We ran HSE06@PBE on beta-antimony tetroxide (+1.6% uniaxial deformation along [001]) and found that its calculated electronic band gap is 3.29 eV. In experiments on unstrained SbO2 (phase not stated), the optical gap is 2.95 eV (UV spectroscopy).
We ran MACE-MPA-0 (machine-learned potential) on WSiO$_4$ (I4$_1$md, No. 109) and found that its B$_0$ is 211 GPa.
When ScLa$_3$ (Imm2, No. 44) is calculated with r²SCAN, the Fermi-surface average of v$_F$ is 1.934 10⁵ m/s.
We ran GGA-PBEsol on AsSb (R3m, No. 160) (remark: doubtful) and found that its electronic density of states near the Fermi level (within about 0.2 eV) is 0.049 states/eV per atom.
We ran r2SCAN+rVV10 on H2CoO2 (P-3m1) (+1.6% biaxial strain in the (0001) plane, other dimensions held) and found that its net magnetization is 0.60 Bohr magnetons per atom.
We ran GGA-PBEsol on AlGaSc$_2$O$_6$ (P$\bar{6}$m2, No. 187) and found that its calculated electronic band gap is 3.17 eV.
We ran HSE06@PBE on AlGaBN$_3$ (Cm, No. 8) (16 GPa) and found that its calculated minimum direct band gap is 3.918 eV.
We ran HSE06 on hexagonal diamond silicon (ε$_{biax}$ = +3% in the (0001) plane) and found that its calculated electronic band gap is 0.95 eV. In the lab, unstrained Si (4H, P63/mmc) shows an optical gap of 1.2 eV (single crystal).
We ran GGA-PBEsol on SnMgCaO$_4$ (I4mm, No. 107) (remark: doubtful) and found that its E$_f$ is -2.11 eV/atom.
We ran LDA on NbFeSe$_4$ (P$\bar{6}$m2, No. 187) (remark: doubtful: it includes the strain energy of another functional's geometry) and found that its E$_f$ is -0.54 eV/atom.
When PdKF$_3$ (Pm$\bar{3}$m, No. 221) is calculated with PBEsol+U, the atomic volume is 15.1 Å^3/atom.
When Al$_6$CuIr (P$\bar{6}$m2, No. 187) (6 GPa) is calculated with GGA-PBE, the relative volume variation is -4.681 %.
When Ga$_4$Pt (Fmmm, No. 69) is calculated with GGA-PBE, the atomic volume is 19.4 Å^3/atom.
When Bi2Mn2O3Se2 (I4/mmm) (+2% uniaxial strain along [100]) is calculated with HSE06 (remark: not the ground state), the net magnetization is 1.11 Bohr magnetons per atom.
When AlGa$_3$P$_3$Sb (P3m1, No. 156) (with the lattice vectors of Ga$_3$AlAs$_3$Sb) is calculated with MACE-MPA-0 (machine-learned potential), the modulus of rigidity (Hill average) is 31.38 GPa, the Young's modulus (Voigt–Reuss–Hill average) is 75.97 GPa, the elastic tensor component C$_{11}$ is 81.00 GPa, the elastic tensor component C$_{12}$ is 24.63 GPa, the elastic tensor component C$_{13}$ is 19.44 GPa and the elastic tensor component C$_{33}$ is 106.3 GPa.
When Pb2HfSnO6 (P4mm) is calculated with GGA-PBEsol, the m$_h$* (harmonic average over directions) is 0.650 m0.
When fcc copper is calculated with MEAM (force field), the energy relative to the body-centred cubic (bcc) structure is -81.35 meV per atom.
When In$_3$SbSe$_3$Te$_3$ (Pm, No. 6) (with the lattice vectors of Bi$_3$SbSe$_3$Te$_3$) is calculated with PBE+D3(BJ), the ⟨d$_{NN}$⟩ is 2.838 Å and the average of the 6 shortest interatomic distances from the In site is 2.990 Å.
We ran GGA-PBEsol on C40 VSi2 (P6222) and found that its electronic density of states near the Fermi level (within about 0.2 eV) is 0.581 states/eV per atom and its ΔE relative to P6422 is 0.00 meV per atom.
We ran GGA-PBE on Al$_7$Cu$_4$Ni$_2$Co$_2$ (P3m1, No. 156) (biaxially strained by -3.6% in the (0001) plane, cell otherwise fixed) (remark: doubtful) and found that its strain energy per atom is 39.09 meV per atom.
When a free-standing 2D crystal of HfSSe is calculated with GGA-PBE, the average electron effective mass is 0.34 m0.
When NbTiBa$_2$O$_6$ (P4/mmm, No. 123) is calculated with MACE-MPA-0 (machine-learned potential) (remark: without LO-TO splitting), the highest phonon wavenumber at q = 0 (without LO–TO splitting) is 463 cm^-1.
When AlCNi$_3$ (Pm$\bar{3}$m, No. 221) (+3% uniaxial deformation along [110]) is calculated with PET-OMAD-S (machine-learned potential), the strain energy per atom is 4.673 meV per atom and the σ (uniaxial, tension positive) is 4.733 GPa.
When CoCrTe$_2$ (P$\bar{3}$m1, No. 164) is calculated with SevenNet-l3i5 (machine-learned potential), the E$_f$ is -0.08 eV/atom.
We ran rigid-ion Morse (force field) on monoclinic ZrO2 (P21/c) (-1.5% biaxial strain in the (010) plane) and found that its strain energy per atom is 4.479 meV per atom and its mean in-plane stress σ$_∥$ (positive = tensile) is -4.286 GPa.
When CuLaSTe (P2$_1$/c, No. 14) is calculated with r²SCAN, the unit-cell parameter a is 6.509 Å, the b-axis lattice constant is 7.786 Å, the cell length c is 7.512 Å, the density ρ is 6.338 g/cm3, the ⟨d$_{NN}$⟩ is 2.530 Å and the lattice angle β of the conventional cell is 94.69 °. Measurements on it find a = 6.495, b = 7.769, c = 7.466 Å (153 K, X-ray diffraction, on the paper's own axes).
We ran PBE0@PBE on SrBa$_3$O$_4$ (Pm$\bar{3}$m, No. 221) and found that its calculated electronic band gap is 4.41 eV.
We ran GGA-PBEsol on In$_3$P$_2$As (P3m1, No. 156) and found that its calculated minimum direct band gap is 0.295 eV.
When α-tungsten carbide (ε$_{biax}$ = -3% in the (0001) plane) is calculated with LDA, the electronic density of states near the Fermi level (within about 0.2 eV) is 0.132 states/eV per atom, the strain energy per atom is 59.63 meV per atom and the mean in-plane stress σ$_∥$ (positive = tensile) is -32.28 GPa.
When TiZrHfS6 (P3m1, #156) is calculated with PBE+D3(BJ), the atomic volume is 20.5 Å^3/atom.
When 9R-ZnS (R3m) is calculated with GGA-PBEsol, the elastic tensor component C$_{33}$ is 147.8 GPa and the elastic tensor component C$_{44}$ is 29.38 GPa.
When 2H-gallium phosphide (biaxially strained by -1.5% in the (0001) plane, cell otherwise fixed) is calculated with AM05, the calculated electronic band gap is 1.39 eV. When GaP (wurtzite, P63mc) is measured, the band gap is 2.13 eV (nanostructure, 4 K).